Computed values

In experiments on TaSe2 (P63/mmc) at ambient pressure, the volume is 21.67 Å³/atom (diffraction). Within LDA, 3R-TaSe2 (R3m) (at 8 GPa) is found to have a volume of 19 Å³/atom. Within HSEsol, La2InO2 (I4/mmm) (-1.6% biaxial strain in the (001) plane) is found to have a volume of 24 Å³/atom. Pb3Sb2O8 (C2/m) (+1.5% biaxial strain in the (001) plane) was studied in rev-vdW-DF2, where its volume equals 17 Å³/atom. MgHg2ZnTe4 (Pmm2) was studied in PBEsol (remark: doubtful: two programs disagree under PBEsol), where its volume equals 33 Å³/atom. When unstrained WAlO4 (C2/m) is measured, the volume is 9.78 Å³/atom (diffraction). WAlO4 (Cmmm) (+1.5% uniaxial strain along [010]) was studied in HSE06, where its volume equals 10 Å³/atom. Within r2SCAN, Mo2NiPt (Pmm2) is found to have a volume of 14 Å³/atom. Mn2CuPdNi2 (P4/mmm) (at 4 GPa) was studied in PBEsol, where its volume equals 12 Å³/atom. Within PBEsol, Ca2Pd3AgGa4 (P-4m2) (+0.5% biaxial strain in the (001) plane) is found to have a volume of 19 Å³/atom.